Simulation summary

Q: What does DFT (r2SCAN) give for Bi substituting for Sn (3-fold site) in Sn2GeSeTe2 in P3m1 (1 in 8)?
A: The computed largest spacing between adjacent energy levels near the Fermi level is 0.467 eV and the computed energy of the lowest unoccupied state relative to the highest occupied state is 0.000 eV.

Task: estimate the DFT-PBEsol result for a neutral Si antisite on the C site (site 1 of 2) in trigonal Si6Sn3GeC2 in P3 (36 atoms/cell).
Answer: computed largest spacing between adjacent energy levels near the Fermi level 0.310 eV and computed energy of the lowest unoccupied state relative to the highest occupied state 0.310 eV

Task: estimate the mBJ result for orthorhombic In4GaAs5 in Imm2.
Answer: computed largest spacing between adjacent energy levels near the Fermi level 0.640 eV and computed energy of the lowest unoccupied state relative to the highest occupied state 0.640 eV
Experiment gives In0.8Ga0.2As (alloy, zinc blende, F-43m) a band gap of 0.56 eV (film, 77 K, photoluminescence).

Q: What does hybrid DFT (HSE06) give for WMoSe4 in P-6m2?
A: The computed largest spacing between adjacent energy levels near the Fermi level is 1.410 eV and the computed energy of the lowest unoccupied state relative to the highest occupied state is 1.410 eV.
When Mo0.5W0.5Se2 (monolayer, P63/mmc) is measured, the optical gap is 1.65 eV (monolayer, 12 K, photoluminescence).

Q: What does PW91 give for a neutral Hf vacancy in Rb2Hf2O5 in P4/mmm (36-atom cell) (remark: doubtful: the moment doesn't fit the electron count, so bands are partly filled on this k-mesh)?
A: The computed largest spacing between adjacent energy levels near the Fermi level is 2.646 eV and the computed energy of the lowest unoccupied state relative to the highest occupied state is 0.000 eV.

Q: What does HSE06@PBE give for a neutral S vacancy in Ge2STe in Pm (under +0.8% of biaxial strain in the (001) plane (on the ordered crystal's own axes), 32-atom cell)?
A: The computed largest spacing between adjacent energy levels near the Fermi level is 0.670 eV and the computed energy of the lowest unoccupied state relative to the highest occupied state is 0.670 eV.

Task: estimate the DFT-PBEsol result for orthorhombic YScInN3 in Imm2.
Answer: computed largest spacing between adjacent energy levels near the Fermi level 1.132 eV and computed energy of the lowest unoccupied state relative to the highest occupied state 1.132 eV

Task: estimate the DFT-PBE result for a neutral S vacancy in CuAlSSe in Cm (under -2.25% of biaxial strain in the (11-20) plane (on the ordered crystal's own axes), 36-atom cell).
Answer: computed largest spacing between adjacent energy levels near the Fermi level 0.626 eV and computed energy of the lowest unoccupied state relative to the highest occupied state 0.626 eV

Q: What does DFT-PBEsol give for a neutral Zr monovacancy in tetragonal HfZr2TiO8 in I-42m (24 atoms/cell) (remark: doubtful)?
A: The computed largest spacing between adjacent energy levels near the Fermi level is 2.681 eV and the computed energy of the lowest unoccupied state relative to the highest occupied state is 0.257 eV.

Q: What does hybrid DFT (HSE06) give for Al3As2Sb in P3m1?
A: The computed largest spacing between adjacent energy levels near the Fermi level is 1.457 eV and the computed energy of the lowest unoccupied state relative to the highest occupied state is 1.457 eV.

Q: What does PBE+D3 give for trigonal selenium (Se) in P3121 (at a (0001) biaxial strain of +3%)?
A: The computed largest spacing between adjacent energy levels near the Fermi level is 0.709 eV and the computed energy of the lowest unoccupied state relative to the highest occupied state is 0.709 eV.
Experimentally, unstrained Se (P3121) has a band gap of 1.74 eV.

Task: estimate the PBE+D3(BJ) result for Bi4Se3Te3 in Pm.
Answer: computed largest spacing between adjacent energy levels near the Fermi level 0.666 eV and computed energy of the lowest unoccupied state relative to the highest occupied state 0.666 eV

Task: estimate the hybrid DFT (HSE06) result for a neutral N monovacancy (site 3 of 6) in monoclinic GaAl5N6 in Cm (36 atoms/cell) (remark: doubtful: the run may have ended in a false, metastable or unconverged electronic or spin state).
Answer: computed largest spacing between adjacent energy levels near the Fermi level 3.403 eV, computed energy of the lowest unoccupied state relative to the highest occupied state 0.000 eV, total magnetic moment per cell 0.250 μ_B and highest spin moment of any atom 0.010 μ_B

Q: What does PBE0@PBE give for Ge incorporated on the B sublattice in calcite-type aluminum orthoborate (1 out of 8)?
A: The computed largest spacing between adjacent energy levels near the Fermi level is 4.193 eV, the computed energy of the lowest unoccupied state relative to the highest occupied state is 2.499 eV, the total magnetic moment per cell is 1 μ_B and the highest spin moment of any atom is 0.264 μ_B.

Task: estimate the hybrid DFT (HSE06) result for marcasite-type ruthenium diantimonide in Pnnm.
Answer: computed largest spacing between adjacent energy levels near the Fermi level 0.531 eV and computed energy of the lowest unoccupied state relative to the highest occupied state 0.531 eV
In experiments on it, the band gap is 0.29 eV (marcasite, single crystal, electrical resistivity).

Q: What does DFT-PBE give for a neutral Ge antisite on the Si site in rhombohedral Ge3Si in R-3m (72 atoms/cell)?
A: The computed largest spacing between adjacent energy levels near the Fermi level is 0.259 eV and the computed energy of the lowest unoccupied state relative to the highest occupied state is 0.259 eV.